Within hybrid DFT (HSE06), orthorhombic Ag3AsS4 (No. 31) is found to have a lattice constant a of 7.910 Å, a lattice constant b of 6.990 Å, a lattice constant c of 6.656 Å, a density of 4.754 g/cm³, a mean distance to the nearest neighbour of 2.319 Å and a shortest distance from Ag to its first shell of neighbours of 2.540 Å. In the lab, Ag3AsS4 (Pmn21) shows a = 7.801, b = 6.973, c = 6.567 Å (diffraction, on the paper's own axes).